Calculated properties

At the RPBE level, pyrochlore Y2Ti2O7 (Fd-3m) shows a volume of 12.2 Å³/atom. Measurements on it find a volume of 11.70 Å³/atom (293 K, diffraction).

At the HSE level, rock-salt LaTe shows an elastic constant C33 of 152 GPa, an elastic constant C44 of 8.4 GPa and an elastic constant C66 of 8.4 GPa.

At the GGA-PBEsol level, filled skutterudite CeFe4P12 (Im-3) shows an elastic constant C33 of 385 GPa, an elastic constant C44 of 135 GPa and an elastic constant C66 of 135 GPa.

According to r2SCAN+D4, ScAlO3 perovskite (Pnma) has an a-axis lattice constant of 5.212 Å, a lattice parameter b of 7.188 Å and a unit-cell parameter c of 4.916 Å. When it is measured, a = 5.232, b = 7.205, c = 4.937 Å (283 K, diffraction, on the paper's own axes).